Calculated properties

PBEsol run on Ti4Ru3In (P4/mmm, No. 123) finished: elastic stiffness c33 = 272.4 GPa, elastic stiffness c44 = 88.14 GPa, Poisson's ratio (Voigt–Reuss–Hill average) = 0.313, polycrystalline longitudinal sound velocity = 6.041 km/s, transverse elastic wave velocity in the polycrystal = 3.151 km/s, Debye temperature from elastic constants = 424.6 K
PET-OMat-S (machine-learned potential) run on Sr3Ca3Pt3Ag2Au (C2, No. 5) (remark: without LO-TO splitting) finished: ω_max(Γ) = 178 cm⁻¹
LDA run on Y6PO12 (R-3, No. 148) finished: ΔEf = -3.52 eV/atom
r2SCAN+D4 run on Rb3CdH5 (I4/mcm), +1.6% biaxial strain in the (001) plane finished: calculated VBM–CBM gap = 3.59 eV
PBEsol run on D022 VNi3, uniaxial strain ε = +0.8% along [001] (remark: without LO-TO splitting) finished: ω_max(Γ) = 281 cm⁻¹
HISS+SOC run on Sr2CuAl (R3m), on the lattice of Sr2PtAl finished: calculated VBM–CBM gap = 0.00 eV
TM run on Y2PbSnO6 (R-3, No. 148) finished: calculated Eg^dir = 3.208 eV
PBEsol run on ordered AlAs0.25P0.75 (P3m1, No. 156) finished: cell volume per atom = 21.1 Å^3/atom
HSE06 run on InS (indium monosulfide) (Pnnm, No. 58), biaxial ε∥ = -1.2%, (100) plane (remark: doubtful: the result may owe much to the strain of another method's geometry) finished: calculated Eg^dir = 2.671 eV [lab value: unstrained InS (orthorhombic, Pnnm): smallest direct gap 2.58 eV (single crystal, 10 K, optical absorption)]
r2SCAN run on HgN2 (C2/m, No. 12) finished: electron band mass = 0.20 mₑ
HSE06 run on SrMg2H6 (P4/mmm, No. 123), P = 16 GPa finished: softest optical mode frequency at q = 0 (negative if unstable) = -344.8 cm⁻¹
r2SCAN run on MgHgZn2Te2Se2 (C2) finished: cell volume per atom = 28.2 Å^3/atom
PBEsol run on NaInTe2 (I4/mcm) finished: cell volume per atom = 30.1 Å^3/atom [lab value: volume 31.53 Å³/atom (diffraction)]
PBEsol run on CaLaZn3In (P3m1) finished: elastic stiffness c33 = 53.99 GPa, elastic stiffness c44 = 27.60 GPa, Poisson's ratio (Voigt–Reuss–Hill average) = 0.274, polycrystalline longitudinal sound velocity = 3.763 km/s, transverse elastic wave velocity in the polycrystal = 2.100 km/s, Debye temperature from elastic constants = 244.9 K
AM05+U+SOC run on CaMnS2O8 (C2/m, No. 12) finished: magnetic moment per atom = 0.42 μB/atom
B1WC run on Ca3Mg3N4 (C2) finished: calculated VBM–CBM gap = 1.73 eV
PBEsol run on Y3Al (Pm-3m, No. 221) finished: cell parameter a = 4.714 angstrom, volumetric mass density = 4.657 g/cm3, average nearest-neighbor distance = 3.333 angstrom
SevenNet-l3i5 (machine-learned potential) run on Sr2PdPtGe6 (Amm2, No. 38) finished: transverse elastic wave velocity in the polycrystal = 1.532 km/s, Debye temperature from elastic constants = 185.8 K
DD-RSH-CAM run on PbVAsO6 (P312, No. 149) finished: calculated Eg^dir = 2.155 eV
LAK run on purple plague (AuAl2) (Fm-3m) finished: density of states within about 0.2 eV of the Fermi energy = 0.292 states/eV per atom, mean carrier speed at the Fermi energy = 11.32 10⁵ m/s
mTASK run on SnGe4Pb (P3m1, No. 156) finished: calculated VBM–CBM gap = 0.00 eV
revM11 run on In6P5Sb (P3m1, No. 156) finished: calculated Eg^dir = 4.087 eV [lab value: In6P5Sb (alloy, F-43m): band gap 1.03 eV (film, 10 K, fit to optical absorption spectrum)]
SCAN run on ordered Cs1.5Li1.5P (R-3m, No. 166) (remark: doubtful: it includes the strain energy of another functional's geometry) finished: ΔEf = -0.56 eV/atom
PET-OMat-S (machine-learned potential) run on Cs3Au2I (Immm), -1% uniaxial strain along [001] finished: softest optical mode frequency at q = 0 (negative if unstable) = 26.24 cm⁻¹
PBEsol run on ordered Cd0.75Mg0.25S0.25Te0.75 (P3m1, No. 156) finished: electron band mass = 0.11 mₑ
r2SCAN run on Ag2In2Zr2Te5Se (Pm) finished: volumetric mass density = 6.320 g/cm3, average nearest-neighbor distance = 2.889 angstrom, cell parameter a = 8.936 angstrom, b-axis lattice constant = 4.142 angstrom, lattice parameter c = 9.994 angstrom, ∠(a, c) of the conventional cell = 107.2 degrees
evGW0@r2SCAN run on SrPbS2 (R-3m) finished: calculated VBM–CBM gap = 2.72 eV
MS-PBEl run on SrAs2SeS3 (P1, No. 1) finished: ΔEf = -0.68 eV/atom
r2SCAN run on In5NP4 (R3m, No. 160), uniaxial strain ε = -3% along [0001] finished: cell volume per atom = 23.3 Å^3/atom
r2SCAN run on Mg3SSeTe (Imm2) finished: calculated VBM–CBM gap = 2.54 eV
HSE06 run on LaZrCo2Si2 (P-3m1, No. 164), biaxial ε∥ = -3%, (0001) plane finished: density of states within about 0.2 eV of the Fermi energy = 0.621 states/eV per atom, energy relative to the unstrained structure = 25.69 meV/atom, half-trace of the in-plane stress tensor (compression negative) = -7.732 GPa
PBEsol run on SrCdC2N4 (R-3m, No. 166), periodic 1/1 multilayer finished: elastic stiffness c44 = 9.40 GPa, Poisson's ratio (Voigt–Reuss–Hill average) = 0.393, polycrystalline longitudinal sound velocity = 5.073 km/s, transverse elastic wave velocity in the polycrystal = 2.128 km/s, Debye temperature from elastic constants = 291.0 K